At the PET-MAD-S 1.6 (machine-learned potential) level, Cd2MgSe2Te (P3m1) shows a ΔEf of -0.88 eV/atom.
At the GGA-PBEsol level, ZrPtGe (F-43m) shows a C44 of 78.92 GPa, a νH of 0.321, a longitudinal sound velocity vl (polycrystalline) of 4.878 km/s, a polycrystalline shear wave velocity of 2.506 km/s and an elastic Debye temperature θD of 312.2 K.
At the GGA-PBEsol level, Rb2LiLuF6 (Fm-3m) shows a νH of 0.303, a longitudinal sound velocity vl (polycrystalline) of 3.675 km/s, a polycrystalline shear wave velocity of 1.952 km/s and an elastic Debye temperature θD of 262.6 K.
At the PET-MAD-S 1.6 (machine-learned potential) level, MoC (Cmcm) (in the unit cell of MoB) (remark: without LO-TO splitting) shows a highest Γ-point phonon frequency of 581 cm^-1.
According to GGA-PBEsol, Ti2W2CN (Imm2) has a N(E) within ~0.2 eV of EF of 0.647 states/eV per atom, a shear modulus (VRH average) of 104.7 GPa, a VRH Young's modulus of 275.3 GPa, a ħω_p (directional average) of 4.341 eV, a mean ρ0 × λ over crystal directions of 10.15 10⁻¹⁶ Ω m² and a νH of 0.315.
According to LDA, Pb3S2Cl2 (C2/m) has a calculated band-gap energy of 1.09 eV.
According to r2SCAN+D3(BJ), HfAs2O6F2 (P-3m1) has a lowest optical phonon frequency at Γ (imaginary shown as negative) of -40.48 cm^-1.
According to optB88-vdW, LiAuH2 (R-3m) (uniaxial [0001] strain of +3%, laterally clamped) has a ΔE vs. the undeformed cell of 3.030 meV per atom and a uniaxial stress (+ tensile, − compressive) of 2.831 GPa.
At the r2SCAN+D3(BJ) level, As2OSe2 (C2/m) (remark: doubtful) shows a lowest optical phonon frequency at Γ (imaginary shown as negative) of -239.7 cm^-1.
According to r²SCAN, RbAgI2O6 (Pm) has a lowest optical phonon frequency at Γ (imaginary shown as negative) of -51.15 cm^-1, a mean electronic dielectric constant ε∞ of 3.589 and a mean long-wavelength refractive index of 1.895.
According to AM05, VCu3 (Fm-3m) has a calculated band-gap energy of 0.00 eV.
At the r²SCAN level, Nb2VMn3Al6 (Imm2) shows a V/N of 13.6 A^3/atom.
According to r²SCAN, NbVW (P-3m1) has a cell parameter a of 4.457 Å, a lattice parameter c of 5.466 Å, a mass density of 11.57 g/cc, a mean NN distance of 2.684 Å, a d_min(Nb–first shell) of 2.664 Å and a longest Nb–neighbour distance in the first coordination sphere of 3.192 Å.
At the HSEsol level, wolframite-type MgWO4 (P2/c) (+2.25% shear strain between [100] and [010]) shows a calculated band-gap energy of 4.79 eV. Experimentally, unstrained MgWO4 (wolframite, monoclinic, P2/c) has a band gap of 4.06 eV.
At the AM05 level, FeB (Cmcm) ((001) in-plane biaxial strain of +2.4%) shows a magnetic moment of 0.65 μB/atom. As measured, unstrained FeB (FeB type, Pnma) has a saturation moment per atom of 0.56 μB (bulk magnetic measurements).
At the SOGGA level, BaMgS2 (Cmcm) shows a calculated smallest direct gap of 2.157 eV.